1. TlPO3 (space group P21): r²SCAN+rVV10 E$_{f}$ -1.99 eV atom⁻¹
2. tetragonal AgScBa$_{2}$Si$_{2}$ (space group No. 115): r²SCAN+rVV10 E$_{f}$ -0.53 eV atom⁻¹
3. tetragonal PtRb$_{2}$I$_{4}$Cl$_{2}$ (space group No. 139): DFT-HSE06 E$_{f}$ -1.03 eV atom⁻¹
4. hexagonal Ba$_{2}$LiP (space group No. 194): DFT-r2SCAN E$_{f}$ -0.78 eV atom⁻¹
5. CaGdPd (space group P-62m): DFT-PBE E$_{f}$ -0.51 eV atom⁻¹
6. rhombohedral NpSrN$_{2}$ (space group No. 166): DFT-r2SCAN E$_{f}$ -1.39 eV atom⁻¹
7. NiAs-type PtBi (space group P63/mmc): r²SCAN+rVV10 E$_{f}$ -0.27 eV atom⁻¹
8. orthorhombic YTlO$_{2}$Br$_{2}$ (space group No. 71): r²SCAN+rVV10 E$_{f}$ -1.92 eV atom⁻¹
9. tetragonal ZnNb$_{4}$Ge$_{3}$ (space group No. 140): DFT-r2SCAN E$_{f}$ -0.40 eV atom⁻¹
10. monoclinic SbO$_{5}$P (space group No. 15): r²SCAN+rVV10 E$_{f}$ -1.99 eV atom⁻¹
11. EuPd3 (space group Pm-3m): DFT-r2SCAN E$_{f}$ -0.57 eV atom⁻¹
12. orthorhombic RbPbF$_{3}$ (rubidium lead fluoride) (space group No. 62): DFT (LDA) E$_{f}$ -2.63 eV atom⁻¹
13. Ba2Ag6S5 (space group P-1): DFT-r2SCAN E$_{f}$ -0.83 eV atom⁻¹
14. tetragonal Ru$_{2}$TiSi$_{2}$ (space group No. 139): DFT-r2SCAN E$_{f}$ -0.59 eV atom⁻¹
15. rhombohedral Ni$_{3}$Sr$_{3}$Li$_{2}$P$_{2}$ (space group No. 166): DFT-r2SCAN E$_{f}$ -0.65 eV atom⁻¹
16. orthorhombic PtMg$_{2}$ (space group No. 70): DFT-r2SCAN E$_{f}$ -0.73 eV atom⁻¹; vs lab value: PtMg2 (I4/mcm): formation enthalpy = -195.6 kJ/mol (powder, 298 K, solution calorimetry in tin)
17. tetragonal Sm$_{2}$SrS$_{2}$F$_{4}$ (space group No. 139): DFT-r2SCAN E$_{f}$ -3.65 eV atom⁻¹
18. cubic CaLiH$_{3}$ (space group No. 221): DFT-r2SCAN E$_{f}$ -0.56 eV atom⁻¹
19. tetragonal Th$_{2}$CN (space group No. 141): DFT-r2SCAN E$_{f}$ -1.10 eV atom⁻¹
20. Li2ZnSiO4 (space group Pc): DFT-r2SCAN E$_{f}$ -2.50 eV atom⁻¹
21. orthorhombic RuHoSi (space group No. 62): DFT-r2SCAN E$_{f}$ -0.90 eV atom⁻¹
22. tetragonal SnPt$_{3}$ (space group No. 139): DFT-r2SCAN E$_{f}$ -0.30 eV atom⁻¹; vs lab value: SnPt3 (phase not stated): formation enthalpy = -200 kJ/mol, or -0.52 eV/atom
23. cubic AgPt$_{2}$ (space group No. 227): DFT-PBE E$_{f}$ 0.03 eV atom⁻¹
24. orthorhombic AlBe$_{2}$CsS$_{4}$ (space group No. 46): r²SCAN+rVV10 E$_{f}$ -1.32 eV atom⁻¹